{"formula": "NdVO4", "sg": "I41/amd", "xc": "r²SCAN+rVV10", "remark": "4f moments left out", "net magnetization [Bohr magnetons per atom]": 0.00}
{"formula": "A15 W₃Si", "xc": "r²SCAN", "net magnetization [Bohr magnetons per atom]": 0.00}
{"formula": "Nd₄V₅Si₄O₂₂", "sg": "#2", "xc": "r²SCAN+U", "remark": "4f moments left out; the magnetic order is undecided", "largest local moment [Bohr magnetons]": 1.53, "magnetisation μ_0M [T]": 0.26, "energy of the lowest non-ferromagnetic order relative to the ferromagnetic state [meV per magnetic atom]": 0.0}
{"formula": "Y4Sn2C", "sg": "I4/mmm", "xc": "r²SCAN", "net magnetization [Bohr magnetons per atom]": 0.00}
{"formula": "MgZnTeS", "sg": "#160", "xc": "HSE06", "calculated smallest direct band-gap energy E_g,dir [eV]": 2.42, "calculated E_g (with SOC) [eV]": 2.12}
{"formula": "CsYZnTe₃", "sg": "#63", "xc": "r²SCAN+rVV10", "calculated E_g [eV]": 1.73}
{"formula": "CsPrZnTe₃", "sg": "#63", "xc": "r²SCAN", "volume per atom [Å³ per atom]": 39.0, "measured": "volume = 37.15 Å³/atom (153 K, diffraction)"}
{"formula": "Sr₅Sn₃", "sg": "#140", "xc": "PBEsol", "mass per unit volume [g/cc]": 4.52, "energy above the convex hull of competing phases [meV per atom]": 2, "DOS(E_F) [per eV per atom]": 0.46}